DFT results

compound; space group; case; theory; remark; result; measured
Ga5AlN4P2; R3; -; HSE; -; calculated VBM–CBM gap 1.4 eV; -
Pd2AgCu3; I4/mmm; -; AM05; doubtful: it includes the strain energy of another functional's geometry; heat of formation -0.1 eV atom⁻¹; -
Sc-Nb-Mn-Fe compound ScNbMnFe; P-43m, cubic; -; GGA-PBEsol; -; average volume per atom 14 Å³/atom; -
CaGe2S3; P-3m1, trigonal; -; r²SCAN; -; elastic Debye temperature θD 418.4 K; -
ordered GeS0.5Se0.5; P4/mmm, tetragonal; -; rSCAN; -; average volume per atom 21 Å³/atom; -
As4SeO7; P-1, triclinic; -; DFT-LDA; -; calculated VBM–CBM gap 2.3 eV; -
Ba2LiO6Br; Fm-3m, cubic; -; GGA-PBEsol; -; heat of formation -1.6 eV atom⁻¹; -
ScInAlN3; P3m1; -2.4% uniaxial strain along [0001]; GGA-PBEsol; -; "directional harmonic mean hole mass ⟨1/mh*⟩⁻¹ 0.541 mₑ; strain energy per atom 2.850 meV per atom; σ (uniaxial, tension positive) -2.559 GPa"; -
Sr2CN2Cl2; P-3m1, trigonal; -; PET-MAD-S 1.6 (machine-learned potential); -; average volume per atom 23 Å³/atom; Sr2CN2Cl2 (C2/m): volume 20.98 Å³/atom (diffraction)
Zr-Ta-Ti-Sn compound ZrTa2Ti3Sn3; Amm2, orthorhombic; on the lattice of Hf2ZrTi3Sn3; PET-MAD-S 1.6 (machine-learned potential); -; "modulus of rigidity (Hill average) 34.90 GPa; Hill-averaged Young's modulus 94.22 GPa; Poisson's ratio νH in the Hill approximation 0.350; speed of sound (longitudinal, polycrystalline) 4.219 km s⁻¹; aggregate shear-wave velocity VS 2.027 km s⁻¹; elastic Debye temperature θD 247.1 K"; -
In-Ag-Sn compound In2Ag2Sn3; I4/mmm, tetragonal; -; HSE; doubtful: it includes the strain energy of another functional's geometry; heat of formation 0.1 eV atom⁻¹; -
MgSiO3 post-perovskite; -; -; DD-r2SCANH; -; "strong-absorption edge at α = 10 × 10⁴ cm⁻¹ 9.846 eV; R(589 nm) 6.042 %; optical constant n at 589 nm 1.652; k (589 nm) 0.000; optical constant n at 193 nm 1.737; k (193 nm) 0.000"; MgSiO3 (enstatite): refractive index 1.65 (approximate average index)
hafnium manganese boride (Hf2Mn6B); Fm-3m, cubic; -; GGA-PBEsol; -; heat of formation -0.1 eV atom⁻¹; -
ordered Ga0.5Al0.5Se0.875S0.125; P3m1, trigonal; +4.5% biaxial strain in the (0001) plane, other dimensions held; HSE06+D3; -; "mean nearest-neighbour distance 2.483 Å; minimum distance from Ga to its nearest neighbors 2.427 Å; maximum first-shell Ga–neighbour separation r_max 2.505 Å"; -
TiV2Si2C5; P3m1, trigonal; -; r²SCAN; -; calculated VBM–CBM gap 0.0 eV; -
CaZrWO6; P312; -; GGA-PBEsol; -; heat of formation -2.9 eV atom⁻¹; -
Hf-W-Mn compound HfWMn4; F-43m, cubic; +1.5% uniaxial strain along [111]; PBEsol+DMFT; -; "max. long-lived d moment (PM state) 0.707 Bohr magnetons; largest instantaneous d-electron local moment 2.136 Bohr magnetons; effective mass enhancement 1.642"; -
Zn2Si2SbPAs2; C2; -; PET-OMAD-S (machine-learned potential); -; compression modulus 70 GPa; -
Mn-Cu compound MnCu5; Amm2, orthorhombic; -; GGA-PBEsol; not the ground state; average volume per atom 12 Å³/atom; -
LaRu2GeSi; I4mm; +0.75% biaxial strain in the (001) plane; r²SCAN; -; "N(E) within ~0.2 eV of EF 0.409 states/eV per atom; strain energy per atom 1.836 meV per atom; ⟨σ∥⟩ (tension positive) 2.174 GPa"; -
RbICl6; R-3m, rhombohedral; -; r²SCAN; -; "unit-cell edge length c 8.669 Å; ρ 2.839 g/cc; mean nearest-neighbour distance 2.617 Å"; -
Ir8Te5S7; P1; +1.2% biaxial strain in the (001) plane; r²SCAN; -; average volume per atom 19 Å³/atom; -
pyrite-type SnO2; Pa-3, cubic; -; r²SCAN; -; heat of formation -1.8 eV atom⁻¹; SnO2 (cassiterite, P42/mnm): formation enthalpy -580.8 kJ/mol, or -2.007 eV/atom (298 K)
iron bismuth oxide (FeBiO4); I4_1/a, tetragonal; at 6 GPa; DFT-LDA; -; magnetic moment 0.5 Bohr magnetons per atom; -
nickel platinum oxide (NiPtO4); P-3m1, trigonal; -3% uniaxial strain along [0001]; TM; doubtful: the gap is so narrow that the bands may be inverted; effective mass of electrons 1.12 mₑ; -
scandium selenide (ScSe); P6_3/mmc, hexagonal; on the lattice of ScTe; GGA-PBEsol; -; "C33 72.46 GPa; C44 33.26 GPa; Poisson's ratio νH in the Hill approximation 0.152; speed of sound (longitudinal, polycrystalline) 4.062 km s⁻¹; aggregate shear-wave velocity VS 2.602 km s⁻¹; elastic Debye temperature θD 293.2 K"; -
strontium palladium antimonide (SrPdSb); P6_3/mmc, hexagonal; -; r²SCAN; -; average volume per atom 27 Å³/atom; -
Rh-Cu compound Rh5Cu2; Immm, orthorhombic; +1.2% uniaxial strain along [001]; r²SCAN; -; "maximum first-shell Rh–neighbour separation r_max 2.706 Å; average Poisson strain -0.385 %"; -
U-Ru-Ga compound URuGa5; P4/mmm, tetragonal; +2.4% uniaxial strain along [001]; SOGGA; -; "N(E) within ~0.4 eV of EF 0.852 states/eV per atom; maximum local spin moment 1.758 Bohr magnetons"; -
C32H30O8S2; P-1, triclinic; -; HISS; doubtful: the k-points may have missed a band edge, or a crossing of bands; effective mass of electrons 3.70 mₑ; -
GeSiC; P-3m1; -2.4% biaxial strain in the (0001) plane; r2SCAN+rVV10; -; "N(E) within ~0.2 eV of EF 0.158 states/eV per atom; strain energy per atom 20.04 meV per atom; ⟨σ∥⟩ (tension positive) -9.307 GPa"; -
VZr2S2Se4; P3m1, trigonal; -; HSE06+D3(BJ); doubtful; calculated VBM–CBM gap 0.3 eV; -